Calculations on La4PdO7 (C2/m) with HSE06 hybrid DFT yield a theoretical energy gap of 2.22 eV.
With r2SCAN meta-GGA, we obtain for TlNb12WO33 (Pmmm, orthorhombic) a shear modulus of 35 GPa and a tensile modulus of 91 GPa.
Calculations on HgZnGeS4 (I-4, tetragonal) with HSE06+D3 yield a theoretical energy gap of 2.92 eV.
With r2SCAN+rVV10, we obtain for Ag8Hg3HfSn3TcTe8Se8 (C2, monoclinic) a volume per atom of 29.8 Å3/atom.
Calculations on Ba2Sc2O5 (Pbam) with HSE06 hybrid DFT yield a theoretical direct band gap of 4.32 eV and a bandgap calculated with spin–orbit coupling (SOC) of 4.17 eV.
Calculations on a (110)-oriented Ni2Cu2Zn3Ge surface (Pn-3m, cubic) with RPBE (remark: relaxed again to a volume 9% larger than its try's) yield an adsorption energy of atomic hydrogen at the GGA-RPBE level of -0.26 eV.
With r2SCAN+rVV10, we obtain for a (201)-oriented Sc3ZrN4 surface (Cmmm, orthorhombic) a surface energy per unit area of 1.68 J m⁻².
With RPA, on RPBE's structures, we obtain for a (20-1)-oriented Sc3Ti4ReN8 surface (Cm, monoclinic) (sites: 2) a CO adsorption energy (RPA) of -1.50 eV.
Calculations on a (0001)-oriented Y3Th2Sn3 surface (P63/mcm, hexagonal) with r2SCAN meta-GGA yield a surface energy per unit area of 1.05 J m⁻².
Calculations on NaNbTe2 (P-6m2, hexagonal) (elements: metals) with r2SCAN+rVV10 yield a lowest antisite pair formation energy of 4.24 eV.
Calculations on Ta2V2WMo2As2 (I4/mmm, tetragonal) with r2SCAN+rVV10 yield a net magnetic moment μ of 0.00 μB per atom.
Calculations on Cu3As5TeO18 (P321) with r2SCAN meta-GGA yield a largest atomic magnetic moment of 0.54 μ_B, a net magnetization of 0.08 T, an absolute DOS spin polarization at E_F of 100 % and an energy of the lowest non-ferromagnetic order relative to the ferromagnetic state of 7 meV per magnetic atom.
With r2SCAN+rVV10, we obtain for ZnVO3F (C2/m, monoclinic) a ρ_calc of 4.46 g/cm3, an E_compound − E_competing phases of 35 meV per atom and an E_coh per atom of 5.08 eV per atom.
Calculations on perovskite-type YRh3B with DFT (PBEsol) yield a ρ_calc of 9.49 g/cm3, an E_compound − E_competing phases of -46 meV per atom and a density of states at the Fermi level of 0.75 per eV per atom.
With HSE06 hybrid DFT, we obtain for GaVO4 (P-1, triclinic) a theoretical direct band gap of 4.78 eV.
With r2SCAN+rVV10, we obtain for a (001)-oriented NaLi10Ca4NbSi4S20 surface (I-42m, tetragonal) (remark: from the mean of two faces 1.1 eV apart) an ionization potential (semilocal DFT) of 6.20 eV and an electron affinity (semilocal DFT) of 4.21 eV.
With HSE06 hybrid DFT, we obtain for Ag2Ga2Te3Se (C2, monoclinic) a theoretical direct band gap of 1.26 eV.
With r2SCAN+rVV10, we obtain for Ta2MoTe2S4 (R-3m, rhombohedral) a ΔE_f of -0.89 eV per atom.
Calculations on Hg4TeSe2S (I-42m, tetragonal) with r2SCAN+rVV10 yield an elongation of the crystal's equilibrium form of 1, an equilibrium morphology flatness of 1.23, a dominant facet family's share of the equilibrium crystal shape (ECS) area of 41 %, a mean specific surface energy of the Wulff polyhedron of 0.30 J m⁻², an energy of formation of a 5 nm nanocrystal of -0.127 eV per atom and a sphericity of the equilibrium crystal shape of 0.93.
With r2SCAN+rVV10, we obtain for the (0001) surface of 1T-NbTe2 (P-3m1) a surface energy per unit area of 0.20 J m⁻².
With r2SCAN+rVV10, we obtain for Na2HfTe3 (C2/c, monoclinic) a ρ_calc of 5.75 g/cm3, an E_compound − E_competing phases of -49 meV per atom and an E_coh per atom of 3.84 eV per atom.
Calculations on RbLiBaCaH6 (R3) with r2SCAN meta-GGA yield a theoretical energy gap of 3.27 eV.
With r2SCAN meta-GGA, we obtain for Ni5AlSe (P4/mmm, tetragonal) a bulk modulus B_0 of 169 GPa.
With G0W0 with spin-orbit coupling, we obtain for BaNb2O3(PO4)2 (R-3m, rhombohedral) a theoretical energy gap of 4.18 eV. As measured, BaNb2O3(PO4)2 (R-3m) has a band gap of 3.55 eV (powder, UV/Vis spectroscopy).
With r2SCAN+rVV10, we obtain for AgCuZnSiS4 (I-4, tetragonal) a bulk modulus B_0 of 82 GPa.
With r2SCAN meta-GGA, we obtain for YbO (Fm-3m, cubic) a bulk modulus B_0 of 132 GPa. Experimentally, YbO (Fm-3m) has a bulk modulus of 130 GPa (give or take 10, by x-ray diffraction under pressure).
With r2SCAN+rVV10, we obtain for Ta4V2Re4O29 (R32, rhombohedral) a net magnetic moment μ of 0.00 μB per atom.
With r2SCAN, against HSE06's band edges, we obtain for interstitial H in ScAlO3 (C2/m) a donor CTL below the CB minimum of 1.70 eV, an acceptor ionisation energy (E_A − E_V) of 4.42 eV, a depth of the defect's deepest level from the nearer band edge of 1.70 eV and a H⁺ interstitial formation energy at the top of the valence band (chemical potential from H2 gas) of -2.17 eV.
Calculations on a (110)-oriented PtIr2O6 surface (P42/mnm, tetragonal) with r2SCAN meta-GGA yield a surface energy per unit area of 1.52 J m⁻².
With DFT (PBEsol), we obtain for TiCrCo2Si2 (Pmn21) a ρ_calc of 6.33 g/cm3, an E_compound − E_competing phases of 52 meV per atom and a density of states at the Fermi level of 0.57 per eV per atom.
Calculations on Li4YbMg4 (I4/mmm, tetragonal) with r2SCAN meta-GGA yield a ΔE_f of -0.01 eV per atom.
Calculations on the (010) surface of LaCoSi3 (C2/m) (no spin) with r2SCAN meta-GGA yield a surface energy per unit area of 1.23 J m⁻².